DFT results

* tetragonal Au4PtY5 (P4/mmm): MACE-MPA-0 (machine-learned potential) formation energy -0.93 eV/atom
* monoclinic ordered Sn0.4Ge0.6 (C2/c), substitutional In impurity at the Sn site (InSn) (next to 4 Ge), 1 out of 12: r²SCAN N(E) within ~0.4 eV of E_F 0.154 states/eV per atom
* orthorhombic Cu3Ba2O5 (Immm): PBEsol elastic Debye temperature θ_D 367.5 K
* hexagonal NaBC (P6_3/mmc): HLE17 theoretical VBM–CBM gap 1.56 eV
* L10 PtNi (P4/mmm): PBEsol+DMFT highest long-lived on-site d-electron moment in the paramagnetic (PM) phase 0.322 μ_B, largest unscreened (instantaneous) d-shell local moment 1.065 μ_B
* monoclinic ordered CdS0.75Se0.25 (Pm): sX-LDA theoretical largest energy gap near the Fermi level 1.531 eV, theoretical highest occupied to lowest unoccupied eigenvalue gap 1.531 eV
* orthorhombic HfNi2Si (Pmma), (001)-oriented surface, t_film = 6.0 Å: vdW-DF-cx (remark: doubtful: it includes the strain energy of another functional's geometry) surface energy per unit area 3.06 J/m2
* hexagonal In2MgAs2 (P6_3/mmc), (0001)-oriented surface, t_film = 8.6 Å: PBEsol N(E) within ~0.2 eV of E_F 0.691 states/eV per atom
* trigonal MoW2NbTe8 (P3m1), neutral antisite Nb on the Te sublattice (NbTe) (site 4 of 8), pure-element reservoirs, 36-atom supercell: OFR2 (remark: doubtful: it includes the strain energy of another functional's geometry) formation energy E_f 3.02 eV
* tetragonal Al2ZnGeN4 (I-42m), substitutional Ag impurity at the Zn site (AgZn), 1 out of 5: PBEsol total spin moment per cell 1 μ_B, largest on-site spin moment 0.222 μ_B
* trigonal bismuth selenobromide (P3m1), 2D slab, 2 layers thick: HSE06+D3 theoretical VBM–CBM gap 1.88 eV [measured: bulk BiSeBr (Pnma): optical gap 1.54 eV (light polarised E perpendicular to c)]
* trigonal Co2RhLa6 (P-31m), (11-20)-oriented surface, t_film = 13.9 Å: r²SCAN average nearest-neighbor distance ⟨d_NN⟩ 2.636 Å, z_max − z_min of the slab's atomic positions 12.42 Å, shortest interatomic contact 2.287 Å
* La2AgCu (Pmn21), (100) surface, 9.4 Å film: BEEF-vdW N(E) within ~0.2 eV of E_F 1.186 states/eV per atom
* ilmenite-type MgGeO3 (R-3): PBEsol theoretical largest energy gap near the Fermi level 3.926 eV, theoretical highest occupied to lowest unoccupied eigenvalue gap 3.926 eV [measured: MgGeO3 (Pbca): optical gap 5.68 eV (polycrystal, 295 K, diffuse reflectance)]
* orthorhombic RuZr2Si2 (Immm): PBEsol volume per atom 16.4 Å³/atom
* trigonal Al2InP2Sb (P3m1), (11-20)-oriented surface, t_film = 4.1 Å: LDA theoretical E_g^dir 1.850 eV
* monoclinic ReWTaS6 (Cm), 2D slab, 2 layers thick: HSE06+D3(BJ) theoretical E_g^dir 1.820 eV
* CdZn3S2Te2 (P3m1), (11-20) surface, 10.3 Å film: MGGAC E_vac − E_VBM 5.94 eV
* tetragonal Pt2Co3Fe5 (P4/mmm), (101)-oriented surface, t_film = 10.8 Å: PBEsol N(E) within ~0.2 eV of E_F 0.744 states/eV per atom, spin polarization around the Fermi energy -46.37 %, largest on-site spin moment 3.031 μ_B
* BeHgZn2S4 (R3m), Cu substituting for Zn (site 2 of 2), 1 in 8: r²SCAN cell length a 3.761 Å, c 38.09 Å, average of the 4 shortest interatomic distances from the doping site 2.266 Å, volumetric strain based on volume per atom -1.224 %
* orthorhombic zirconia (Pca2_1), substitutional Ca impurity at the Zr site (CaZr), 12.5% Ca doping: r²SCAN theoretical largest energy gap near the Fermi level 3.560 eV, theoretical highest occupied to lowest unoccupied eigenvalue gap 0.164 eV [measured: undoped ZrO2 (phase not stated): band gap 5.8 eV (indirect)]
* cubic IrRuZrSc (F-43m), (110)-oriented surface, t_film = 4.5 Å: r²SCAN surface energy per unit area 1.98 J/m2
* PtNiSi (P4/nmm), (001) surface, 12.0 Å film: PBEsol N(E) within ~0.2 eV of E_F 0.269 states/eV per atom
* orthorhombic InSc2N3 (Pmmm), neutral Sc vacancy (VSc) (site 2 of 3), pure-element reservoirs, 48-atom supercell: PBEsol formation energy E_f 9.09 eV